Simulation summary

cubic BaIn2 in Fd-3m
functional: PBEsol
volume per atom: 29.8 Å³ per atom

monoclinic TiNbGe2Si2 in C2
functional: r²SCAN
volume per atom: 15.1 Å³ per atom

TaW2Mo3 in P4/mmm
functional: PET-MAD-S 1.6 (machine-learned potential)
volume per atom: 16.2 Å³ per atom

YRuZn2 in I4/mmm
functional: HSEsol
DOS within ~0.2 eV of EF: 0.282 states/eV per atom
mean Fermi speed: 7.813 10⁵ m/s

monoclinic AgMnO2 in C2/m
functional: WC
remark: not the ground state
DOS within ~0.2 eV of EF: 0.106 states/eV per atom
degree of spin polarisation around EF: 42.47 %
maximum spin magnetic moment on a single atom: 3.412 μ_B

RbAgCl2 in P4/nmm
functional: r²SCAN
E_form: -1.42 eV/atom

monoclinic Ba3MoO6 in C2/m
functional: PBEsol
electron effective mass m*: 0.81 m_0

orthorhombic ordered In0.5Al0.5P0.75As0.25 in Amm2
functional: PBEsol
calculated minimum direct band gap: 1.341 eV

monoclinic BiInS3 in P2_1/m, +1.6% biaxial strain in the (010) plane
functional: PBEsol
lowest zone-center optical phonon frequency (negative if imaginary): 41.20 1/cm
average ε∞: 9.995
isotropically averaged refractive index n(λ → ∞): 3.162

HfSn2SSe5 in P3m1
functional: rVV10
volume per atom: 26.1 Å³ per atom

Mg2CdZn2Te5 in I-4m2
functional: OFR2
reciprocal of the direction-averaged inverse hole effective mass: 0.335 m_0

tetragonal LaTiIr2Ga in I-4m2
functional: PET-MAD-S 1.6 (machine-learned potential)
E_form: -0.86 eV/atom

HfNb2V3N6 in P312
functional: LDA
volume per atom: 9.7 Å³ per atom

monoclinic SrBi2O4 in C2/m, -1.5% biaxial strain in the (100) plane
functional: r2SCAN+D3(BJ)
lattice parameter a: 19.44 Å
unit cell dimension b: 4.264 Å
unit-cell parameter c: 5.940 Å
crystallographic density Dx: 7.698 g/cm3
mean nearest-neighbour distance: 2.130 Å
shortest Bi–neighbor distance in the first coordination shell: 2.011 Å
experiment: SrBi2O4 (C2/m): a = 19.301, b = 4.356, c = 6.105 Å (X-ray powder diffraction, on the paper's own axes); unstrained SrBi2O4 (C2/m): density 7.392 g/cm³ (from XRD lattice parameters)

cubic Sr2ScNbO6 in Fm-3m
functional: PBEsol
Hill-averaged Poisson ratio: 0.253
polycrystalline longitudinal sound velocity: 7.520 km s⁻¹
transverse sound velocity vt of the polycrystalline aggregate: 4.327 km s⁻¹
Debye characteristic temperature from elastic data: 607.0 K

tetragonal Mg9InSn2 in P4/mmm
functional: PBEsol
lowest zone-center optical phonon frequency (negative if imaginary): 51.96 1/cm

MoGe in Pm-3m
functional: HSEsol
DOS within ~0.2 eV of EF: 0.913 states/eV per atom

monoclinic Na2ZnGeS3Te in Cm
functional: DD-r2SCANH
calculated minimum direct band gap: 2.399 eV

orthorhombic Zn3Cd2In2S8 in F222, -1.2% biaxial strain in the (001) plane
functional: LDA
calculated E_gap: 1.20 eV

orthorhombic Ba2IrCu in Amm2
functional: r²SCAN
volume per atom: 29.7 Å³ per atom

hexagonal Fr3OI in P6_3/mmc
functional: r²SCAN
average ε∞: 3.501
isotropically averaged refractive index n(λ → ∞): 1.871

Nb3Co2Mg3 in P-62m
functional: r²SCAN
lowest zone-center optical phonon frequency (negative if imaginary): 92.86 1/cm

orthorhombic ordered Ba0.5Sr0.5PbO2 in Cmmm
functional: MACE-MPA-0 (machine-learned potential)
Debye characteristic temperature from elastic data: 274.2 K

rhombohedral ScZrP2 in R-3m
functional: optB88-vdW
lowest zone-center optical phonon frequency (negative if imaginary): 168.1 1/cm

Co4Ti3Fe in Im-3m
functional: WC
magnetic moment per atom: 0.75 μB per atom

3R-niobium diselenide in R3m
functional: GFN1-xTB (tight binding)
remark: doubtful: it relaxed to a cell whose proportions differ from the given one's by over 8%
lowest zone-center optical phonon frequency (negative if imaginary): 93.51 1/cm

orthorhombic Ti3Pb in Cmcm
functional: HSE06
remark: without LO-TO splitting
highest optical phonon frequency at Γ: 284 1/cm

TiZrIn in P63/mmc
functional: PET-OMat-S (machine-learned potential)
E_form: -0.21 eV/atom

Mg6La4AgAu in Fmm2
functional: PBEsol+D3(BJ)
DOS within ~0.4 eV of EF: 0.880 states/eV per atom

stannite CuZn2InS4 in I-42m, +0.8% uniaxial strain along [110]
functional: r²SCAN
lowest zone-center optical phonon frequency (negative if imaginary): 82.70 1/cm

trigonal HfSnPt3Se10 in P3m1, at 1.5 GPa
functional: rVV10
lowest zone-center optical phonon frequency (negative if imaginary): 18.50 1/cm

rhombohedral InGeTe2 in R-3m, +1.5% biaxial strain in the (0001) plane
functional: rev-vdW-DF2
DOS within ~0.2 eV of EF: 0.476 states/eV per atom
mean Fermi speed: 6.880 10⁵ m/s
strain energy per atom: 2.243 meV atom⁻¹
mean in-plane stress (negative in compression): 0.772 GPa